Computed values

We ran LAK on pseudo-hollandite TlCr5Se8 and found that its formation energy from the elements is -0.80 eV per atom.

We ran r2SCAN, corrected for spin-orbit coupling on foordite SnNb2O6 and found that its formation energy from the elements is -2.58 eV per atom.

As measured, NaH3Se2O6 (P21/c) has a formation enthalpy of -1316.6 kJ/mol (single crystal, 298.15 K, solution/reaction calorimetry). We ran HSE06+D3 on monoclinic NaH3Se2O6 in P2_1/c and found that its formation energy from the elements is -1.07 eV per atom.

Measurements on TaPd3 (I4/mmm) find a formation enthalpy of -144.4 kJ/mol (direct synthesis calorimetry at 1473 K). We ran PET-MAD (a learned potential that was trained on r2SCAN), at its own relaxed structure and not DFT's on D022 TaPd3 in I4/mmm and found that its formation energy from the elements is -0.47 eV per atom.